First-principles data

Na2AlGaSe4 (No. 121) by SevenNet-l3i5 (machine-learned potential) → volume 23.7 Å³ per atom
Ca2AuGa3 (No. 8), under uniaxial strain of -2.4% in the [001] direction by HSE → density of states within about 0.2 eV of the Fermi level 0.289 states/eV per atom, energy relative to the unstrained cell 3.333 meV/atom, uniaxial stress, positive in tension -2.217 GPa
silver thiophosphate (Ag3PS4) (No. 31), -0.5% isotropic strain within the (100) plane by GGA-PBEsol (remark: doubtful) → static dielectric constant 10.1
InAgSn8 (No. 21) by MS-B86bl → density of states within about 0.2 eV of the Fermi level 0.486 states/eV per atom
B6P2AsSb3 (P3m1) by HSE → electron effective mass 0.37 electron masses
ZrAuInSn (Pmmm) by LDA+SOC → density of states within about 0.2 eV of the Fermi level 0.428 states/eV per atom, mean Fermi velocity 5.730 10⁵ m/s
bismuth phosphate (BiPO4) (No. 63), P = 6 GPa by PBE0 → theoretical smallest direct gap 6.398 eV
Ta2Nb3V (No. 166) by r2SCAN-L → volume 17.7 Å³ per atom
Ti3RuCd2 (No. 123) by r2SCAN+D3(BJ) → formation energy -0.25 eV per atom
Nb3MoRu2 (P4/mmm) by HSE (remark: doubtful) → density of states within about 0.2 eV of the Fermi level 0.423 states/eV per atom
Pb2CdS2Se (Cm) by HSE → theoretical band gap 1.37 eV
LiYRhSb (No. 216) by PET-OMAD-S (machine-learned potential) → longitudinal speed of sound in a polycrystal 4.630 km/s, transverse speed of sound in a polycrystal 2.467 km/s, elastic Debye temperature 314.8 K
SnMgSSe (No. 115) by r²SCAN → lowest optical phonon at the zone centre (negative if imaginary) -77.06 cm⁻¹
SrMg4AsP7 (No. 1) by PET-OMAD-S (machine-learned potential) → transverse speed of sound in a polycrystal 3.549 km/s, elastic Debye temperature 433.4 K
TaMoCN (No. 160) by optB88-vdW → theoretical band gap 0.00 eV
ScNiSn (No. 186) by GGA-PBEsol → lowest optical phonon at the zone centre (negative if imaginary) 102.7 cm⁻¹, resistivity from phonons at 300 K (in the basal plane) 45.38 μΩ cm, resistivity from phonons at 300 K (along c) 37.83 μΩ cm, electron-phonon coupling constant λ 0.728, electrons' mean free path at 300 K 3.763 nm
HfSnO4 (No. 13) by PET-OMAD-S (machine-learned potential) → shear modulus (Hill average) 41.95 GPa, Young's modulus (Hill average) 116.2 GPa, Poisson's ratio (Hill average) 0.385, longitudinal speed of sound in a polycrystal 5.558 km/s, transverse speed of sound in a polycrystal 2.406 km/s, elastic Debye temperature 337.4 K
BaRaPd2O6 (P3m1) by PET-MAD-S 1.6 (machine-learned potential) → bulk modulus 73 GPa
Mn2CdZnO4 (No. 121), fixed Mg2CdZnO4 cell by HSE (remark: doubtful) → theoretical band gap 0.29 eV
cesium lead bromide (CsPbBr3) (No. 167), -1.5% isotropic strain within the (0001) plane by ωB97X → theoretical band gap 6.67 eV
Mo5Ru3 (No. 123) by r²SCAN → formation energy 0.24 eV per atom
TiIrRhIn (No. 119) by HSE → lowest optical phonon at the zone centre (negative if imaginary) 140.4 cm⁻¹
In2Al3N2Sb3 (R3m) by r²SCAN → volume 23.2 Å³ per atom
TaRhNi4 (No. 216), -1.5% isotropic strain within the (001) plane by BLYP → density of states within about 0.2 eV of the Fermi level 1.196 states/eV per atom, energy relative to the unstrained cell 6.175 meV/atom, mean in-plane stress, positive in tension -5.216 GPa
SrLaInSn (No. 216) by r²SCAN → density 5.993 g/cm³, mean distance to the nearest neighbour 3.459 Å, lattice constant a 7.989 Å, mean distance from the Sr site to its 8 nearest neighbours 3.459 Å
KNO2 (C2) by GGA-PBEsol → bulk modulus 18 GPa
SbSeCl (P3m1) by HSE06+D3 → lattice constant a 3.976 Å, lattice constant c 6.254 Å, density 4.580 g/cm³, mean distance to the nearest neighbour 2.791 Å, mean distance from Cl to its 3 nearest neighbours 2.859 Å
Ga2S2Te (No. 160) by rev-vdW-DF2 → theoretical band gap 0.00 eV
H2BiSbS4 (No. 8) by vdW-DF3-opt1 → formation energy -0.30 eV per atom
Ruddlesden-Popper strontium orthotitanate (No. 139), +1.5% [100]/[001] shear strain by HSE → theoretical band gap 3.51 eV; vs lab value: unstrained Sr2TiO4 (I4/mmm): band gap = 3.52 eV (powder, 295 K, diffuse reflectance)
SrMgPd2 (R-3m) by MACE-MPA-0 (machine-learned potential) (remark: without LO-TO splitting) → highest zone-center phonon 258 cm⁻¹
L11 PtCu, P = 6 GPa by MACE-MPA-0 (machine-learned potential) (remark: without LO-TO splitting) → highest zone-center phonon 240 cm⁻¹